Computed values

Ca2Ni3 (P-3m1) by WC -> DOS near E<sub>F</sub> (about ±0.2 eV) 0.855 states/eV per atom
strontium sulfide SrS<sub>3</sub> (P-42<sub>1</sub>m) by PET-OMat-S (machine-learned potential) -> elastic stiffness constant C<sub>44</sub> 16.85 GPa, VRH Poisson's ratio 0.281, polycrystalline longitudinal elastic wave velocity v<sub>l</sub> 4.457 km s⁻¹, shear sound speed (polycrystalline) 2.459 km s⁻¹, Debye temperature from elastic wave velocities 287.4 K
AlIn<sub>3</sub>As<sub>2</sub>Sb<sub>2</sub> (Pmm2), uniaxial [010] strain of +1% by r²SCAN -> energy relative to the unstrained structure 0.697 meV per atom, tension-positive uniaxial stress 0.738 GPa
magnesium silicide Mg<sub>2</sub>Si (Fm-3m) by PBEsol -> volume 21.1 Å³ per atom [lab value: volume = 21.34 Å³/atom (diffraction)]